[DFT (r2SCAN)] TiPd₇ [#225]: V/N = 14.9 A^3/atom
[HISS] K2CdSnBi2 [P3m1]: V/N = 40.6 A^3/atom
[rVV10] Au₂P₂Se₃S [#1]: V/N = 24.1 A^3/atom
[PET-MAD-S 1.6 (machine-learned potential)] Ca₃N₂ [#12]: V/N = 17.1 A^3/atom
[DFT (r2SCAN)] CsGdO2 [P63/mmc]: V/N = 19.1 A^3/atom
[DFT (r2SCAN)] La3Tl2Ga [P-3m1]: V/N = 30.0 A^3/atom
[DFT (LDA)] Y₄PSb₃ [#65]: V/N = 26.1 A^3/atom
[rev-vdW-DF2] GaSb₃SeTe₅ [#6]: V/N = 31.7 A^3/atom
[MACE-MPA-0 (machine-learned potential)] Rh₃Pd₃Zn₃InGa₂ [#35], under 8 GPa pressure: V/N = 14.1 A^3/atom
[PET-MAD-S 1.6 (machine-learned potential)] Hf₂CAs [#160]: V/N = 15.7 A^3/atom
[hybrid DFT (HSE06)] Ba₂SrAs₂ [#164], -0.75% biaxial strain parallel to (0001): V/N = 36.3 A^3/atom
[PET-OMAD-S (machine-learned potential)] AgGaO₂ [#12]: V/N = 11.9 A^3/atom; vs measured: AgGaO2 (Pna21): volume = 13.59 Å³/atom (293 K, diffraction)
[hybrid DFT (HSE06)] Ta2Li [P21/m], at 20 GPa: V/N = 14.9 A^3/atom
[DFT (r2SCAN)] KC [#71]: V/N = 26.3 A^3/atom; vs measured: KC (C2/m): volume = 32.07 Å³/atom (diffraction)
[PET-OMat-S (machine-learned potential)] η-Mn₃N₂, -1.6% [001] uniaxial strain: V/N = 9.6 A^3/atom
[PET-OMAD-S (machine-learned potential)] CsBe₄As₃ [#123]: V/N = 18.1 A^3/atom
[hybrid DFT (HSE06)] Y2AlInO6 [Cm], -2% biaxial strain in the (100) plane: V/N = 12.4 A^3/atom
[DFT (r2SCAN)] La3RuZn2 [P4/mmm], -1.6% biaxial strain in the (001) plane: V/N = 24.9 A^3/atom
[DFT (r2SCAN)] SrPbF4 [R-3m]: V/N = 16.8 A^3/atom
[PET-OMat-S (machine-learned potential)] Pd4Zn3Al [I4/mmm]: V/N = 14.5 A^3/atom
[DFT-PBEsol] CuPt-ordered InAlP2 [R3m], at 2 GPa: V/N = 22.2 A^3/atom
[PET-MAD-S 1.6 (machine-learned potential)] Ga₃AlP₄ [#160]: V/N = 20.3 A^3/atom
[DFT-PBEsol] Cs₂AgRhF₆ [#225]: V/N = 16.9 A^3/atom
[MACE-MPA-0 (machine-learned potential)] Gd₃HfO [#115]: V/N = 23.1 A^3/atom
[DFT (r2SCAN)] chalcopyrite ZnGeSb2 [I-42d], -1.5% biaxial strain in the (001) plane: V/N = 28.0 A^3/atom
[DFT-PBEsol] PtAu₅ [#65]: V/N = 16.6 A^3/atom
[DFT-PBEsol] NbWIr₂ [#47]: V/N = 15.1 A^3/atom
[DFT (r2SCAN)] Zr₂Ir₂BiSb [#115]: V/N = 21.7 A^3/atom
[hybrid DFT (HSE06)] PtAu4 [I4/m], +1.5% biaxial strain in the (100) plane: V/N = 17.1 A^3/atom
[DFT-PBEsol] IrPtCu₂Al₄ [#156]: V/N = 14.5 A^3/atom
[r2SCAN+D3(BJ)-ATM] CaBiO₃ [#146]: V/N = 14.7 A^3/atom
[r2SCAN+SOC] MgTl₂Cl₄ [#12]: V/N = 26.7 A^3/atom